First-principles data

cadmium scandium indium oxide CdScInO₄ (#160), uniaxial strain ε = -1.5% along [0001] by GGA-PBE => lattice constant a 3.503 Å, lattice constant c 27.77 Å, density 5.675 g/cm³, mean distance to the nearest neighbour 2.124 Å, shortest distance from Cd to its first shell of neighbours 2.182 Å, longest distance from Cd to its first shell of neighbours 2.195 Å
titanium zirconium molybdenum silicide Ti₂ZrMoSi₄ (#6), uniaxial strain ε = -3% along [001] by GGA-PBE => lattice constant a 5.080 Å, lattice constant b 3.759 Å, lattice constant c 6.377 Å, density 5.391 g/cm³, mean distance to the nearest neighbour 2.510 Å, shortest distance from Zr to its first shell of neighbours 2.621 Å
manganese vanadium chromium oxide MnVCrO₄ (#15) by PBE+U => lattice constant a 8.617 Å, lattice constant b 8.664 Å, lattice constant c 6.088 Å, β of the conventional cell 134.8 °
zinc mercury iodide ZnHgI₄ (#115) by PBE+D3(BJ) => lattice constant a 4.253 Å, lattice constant c 12.52 Å, density 5.672 g/cm³, mean distance to the nearest neighbour 2.735 Å, shortest distance from I to its first shell of neighbours 2.647 Å, longest distance from I to its first shell of neighbours 2.823 Å
scandium gallium nitride Sc₂GaN₃ (#12) by GGA-PBE => lattice constant a 16.18 Å, lattice constant b 3.142 Å, lattice constant c 5.457 Å, density 5.076 g/cm³, mean distance to the nearest neighbour 2.189 Å, β of the conventional cell 108.0 °
tungsten niobium carbide WNb₂C₃ (#164), (0001) plane strained biaxially by -2% by GGA-PBE => lattice constant a 3.082 Å, lattice constant c 7.830 Å, density 10.46 g/cm³, mean distance to the nearest neighbour 2.194 Å, shortest distance from W to its first shell of neighbours 2.180 Å, longest distance from W to its first shell of neighbours 2.180 Å
lead hafnium tin oxide Pb₂HfSnO₆ (#25) by GGA-PBEsol => lattice constant a 4.097 Å, lattice constant b 8.146 Å, lattice constant c 4.155 Å, density 9.671 g/cm³, mean distance to the nearest neighbour 2.131 Å
α-BeCl₂ (#72), (100) plane strained biaxially by -1% by r²SCAN+D3(BJ) => lattice constant a 5.218 Å, lattice constant b 9.637 Å, lattice constant c 5.151 Å, density 2.050 g/cm³, mean distance to the nearest neighbour 2.021 Å, shortest distance from Be to its first shell of neighbours 2.021 Å [observed: BeCl2 (Ibam): a = 5.285, b = 9.807, c = 5.227 Å (diffraction, on the paper's own axes); unstrained BeCl2 (orthorhombic, Ibam): density 1.9 g/cm³]
MnTe (P63/mmc), at 4 GPa by GGA-PBEsol => lattice constant a 3.861 Å, lattice constant c 6.033 Å, density 7.784 g/cm³, mean distance to the nearest neighbour 2.691 Å, shortest distance from Mn to its first shell of neighbours 2.691 Å, longest distance from Mn to its first shell of neighbours 3.017 Å [observed: MnTe (NiAs type, P63/mmc) at ambient pressure: a = 4.132, c = 6.712 Å; MnTe (hexagonal, P63/mmc) at ambient pressure: density 6 g/cm³ (298 K)]
TiTaNbC3 (P-3m1), at 4 GPa by GGA-PBEsol => lattice constant a 3.101 Å, lattice constant c 15.15 Å, density 9.418 g/cm³, mean distance to the nearest neighbour 2.181 Å, shortest distance from Ti to its first shell of neighbours 2.157 Å, longest distance from Ti to its first shell of neighbours 2.178 Å
Hg₂SSe (#8), (010) plane strained biaxially by +0.8% by GGA-PBEsol => lattice constant a 15.83 Å, lattice constant b 4.212 Å, lattice constant c 7.424 Å, density 7.777 g/cm³, mean distance to the nearest neighbour 2.583 Å, shortest distance from S to its first shell of neighbours 2.558 Å
intermetallic CaHfPd₁₀ (#191) by GGA-PBEsol => lattice constant a 5.136 Å, lattice constant c 8.886 Å, density 10.49 g/cm³, mean distance to the nearest neighbour 2.668 Å
sodium silver manganese fluoride NaAg₂MnF₆ (#14) by PBE+U => lattice constant a 5.795 Å, lattice constant b 5.998 Å, lattice constant c 9.937 Å, β of the conventional cell 124.5 °
Ni₂LuB₂C (#139) by GGA-PBE => lattice constant a 3.474 Å, lattice constant c 10.56 Å, density 8.496 g/cm³, mean distance to the nearest neighbour 1.849 Å [observed: a = 3.464, c = 10.631 Å (diffraction)]
cesium barium antimonide CsBaSb₄ (#6), (100) plane strained biaxially by -1% by GGA-PBE => lattice constant a 5.530 Å, lattice constant b 4.273 Å, lattice constant c 10.49 Å, density 5.157 g/cm³, mean distance to the nearest neighbour 3.161 Å, shortest distance from Ba to its first shell of neighbours 3.502 Å
indium gallium arsenide In₂GaAs₃ (#9) by GGA-PBE => lattice constant a 7.389 Å, lattice constant b 12.82 Å, lattice constant c 7.379 Å, density 5.276 g/cm³, mean distance to the nearest neighbour 2.559 Å, β of the conventional cell 109.3 °
Cd₂SO (#123), (110) plane strained biaxially by +0.5% by r²SCAN => lattice constant a 3.651 Å, lattice constant c 5.059 Å, density 6.720 g/cm³, mean distance to the nearest neighbour 2.530 Å, shortest distance from O to its first shell of neighbours 2.530 Å, longest distance from O to its first shell of neighbours 2.594 Å
Mo₂W₂S₃Se₅ (#6), (001) plane strained biaxially by -2.4% by PBE+D3(BJ) => lattice constant a 5.454 Å, lattice constant b 3.154 Å, lattice constant c 12.68 Å, density 7.996 g/cm³, mean distance to the nearest neighbour 2.441 Å, shortest distance from W to its first shell of neighbours 2.386 Å
magnesium cadmium zinc selenide Mg₃Cd₂Zn₃Se₈ (#35) by r²SCAN => lattice constant a 8.305 Å, lattice constant b 8.307 Å, lattice constant c 11.81 Å, density 4.589 g/cm³, mean distance to the nearest neighbour 2.521 Å
YNaC₂O₆ (#5), uniaxial strain ε = -0.8% along [100] by GGA-PBE => lattice constant a 6.941 Å, lattice constant b 5.103 Å, lattice constant c 7.524 Å, density 3.098 g/cm³, mean distance to the nearest neighbour 1.507 Å, shortest distance from Na to its first shell of neighbours 2.395 Å
Nowotny–Juza ZnLiN by DFT-LDA => lattice constant a 4.795 Å, density 5.200 g/cm³, mean distance to the nearest neighbour 2.076 Å [observed: a = 4.877 Å (fluorite type), density 4.61 g/cm³ (antifluorite type)]
palladium silicide Pd₂Si (#194), 3 GPa by GGA-PBE => lattice constant a 4.185 Å, lattice constant c 5.627 Å, density 9.374 g/cm³, mean distance to the nearest neighbour 2.543 Å, mean distance from the Pd site to its first shell of neighbours 2.731 Å [observed: Pd2Si (P-62m) at ambient pressure: density 9.6 g/cm³]
hafnium zirconium oxide HfZr₃O₈ (#121), uniaxial strain ε = +2% along [110] by GGA-PBEsol => lattice constant a 5.085 Å, lattice constant c 10.32 Å, density 7.221 g/cm³, mean distance to the nearest neighbour 2.071 Å, shortest distance from O to its first shell of neighbours 2.060 Å, longest distance from O to its first shell of neighbours 2.094 Å
tantalum niobium carbide TaNbC₂ (#187), (0001) plane strained biaxially by -0.8% by GGA-PBE => lattice constant a 3.682 Å, lattice constant c 4.437 Å, density 9.493 g/cm³, mean distance to the nearest neighbour 2.126 Å, shortest distance from C to its first shell of neighbours 2.126 Å, longest distance from C to its first shell of neighbours 2.218 Å